First-principles data

Formula; Symmetry; System; Method; Remark; Volume [Å³ per atom]; observed
ordered Al0.5Ga0.5BN2; P-42m; -; MACE-MPA-0 (machine-learned potential); -; 8.3; -
LaRuFe2O6; R3; -; GGA-PBE; doubtful; 11.8; -
willemite-II silicon nitride; -; -; GGA-PBEsol; -; 9.6; Si3N4 (P63/m): volume = 10.40 Å³/atom (295 K, diffraction)
RbCu4S3; P4/mmm; -; GGA-PBE; -; 18.4; -
InGaAlP3; Imm2; -; LDA; -; 21.6; -
Y2GeSiO7; Cm; +0.75% uniaxial strain along [001]; GGA-PBE; -; 13.9; -
anatase (titanium dioxide); -; -; rev-vdW-DF2; -; 11.5; volume = 11.36 Å³/atom (diffraction)
WReS3Te; P3m1; -; PBE+D3(BJ); -; 19.1; -
Nb2RuIrO8; Cmmm; -; GGA-PBE; -; 11.5; -
HfTaCo6Al4; Pmm2; -; PET-OMat-S (machine-learned potential); -; 12.9; -
ordered YTa0.5Nb0.5O4; P2; under 12 GPa; r²SCAN; -; 11.5; -
Pb3Si2C3; Pm; -; GGA-PBEsol; -; 20.9; -
MnFe4O7; C2/c; -; PBE+U; -; 13.8; -
AuSn3; P4/mmm; -; PET-OMat-S (machine-learned potential); -; 26.9; -
Pb2SrIrO6; Fm-3m; -; MACE-MPA-0 (machine-learned potential); -; 15.8; -
tetragonal barium titanate; -; -; PET-OMAD-S (machine-learned potential); -; 12.7; volume = 12.81 Å³/atom (298 K, diffraction)
PrCrGe3; P63/mmc; -; GGA-PBE; -; 19.0; volume = 18.63 Å³/atom (295 K, diffraction)
Ti5Nb; Pmmm; ε_biax = -2.4% in the (010) plane; optB88-vdW; -; 17.2; -
BeAu2; I4/mmm; -; GGA-PBEsol; -; 14.0; -
Ga6NP5; C222; ε_biax = +2.4% in the (001) plane; PET-OMat-S (machine-learned potential); -; 19.6; -
LaIn3; Pm-3m; -; WC; -; 26.2; -
In3AsSb2; I-4m2; ε_biax = +1.5% in the (100) plane; GGA-PBEsol; -; 33.1; -
half-Heusler TiNiGe; F-43m; -; PW91; -; 15.2; -
Ag2CO3; P21/m; +4.5% biaxial strain in the (100) plane; PET-OMAD-S+D3(BJ) (machine-learned potential); -; 12.3; unstrained Ag2CO3 (P21/m): volume = 12.57 Å³/atom (diffraction)